Calculated properties

* ZnNSe3 (C2/m): PBE+D3(BJ) average volume per atom 19.5 Å³/atom
* rutile WO2, +1.6% biaxial strain in the (001) plane: DFT-PBEsol electronic DOS in a window of about ±0.2 eV centered on the Fermi energy 0.277 states/eV per atom, energy relative to the unstrained structure 11.55 meV per atom, average in-plane stress (tensile positive) 10.69 GPa
* Ga3AlP2As2 (I212121): GFN1-xTB (tight binding) total-energy difference E − E(ordered Pmm2) -3.308 meV per atom
* SiGeN2O (P21), +1% biaxial strain in the (100) plane: DFT-PBE electron effective mass 0.42 mₑ
* cubic Cs2SnBr6: MACE-MPA-0 (machine-learned potential) average volume per atom 39.5 Å³/atom
* 1T-HfS2: optB88-vdW average volume per atom 22.5 Å³/atom
* HfTiN2 (C2/m), +3% biaxial strain in the (100) plane: DFT-PBEsol electronic DOS in a window of about ±0.2 eV centered on the Fermi energy 0.400 states/eV per atom, energy relative to the unstrained structure 28.17 meV per atom, average in-plane stress (tensile positive) 14.29 GPa
* Al2InGaS6 (R3), at 6 GPa: HSE06@PBE calculated direct gap Eg,dir 2.830 eV
* HfNiGe (F-43m): DFT-PBEsol calculated direct gap Eg,dir 1.224 eV
* CuI (P4/nmm), +2% uniaxial strain along [110]: DFT (LDA) calculated direct gap Eg,dir 1.724 eV; vs measured: unstrained CuI (F-43m): band gap 3.12 eV
* InGaSeS (P3m1), at 2 GPa: PBE+D3(BJ) volumetric change -5.343 %
* RhIrAl2 (P4/mmm): DFT-PBE Debye temperature derived from elastic moduli 418.7 K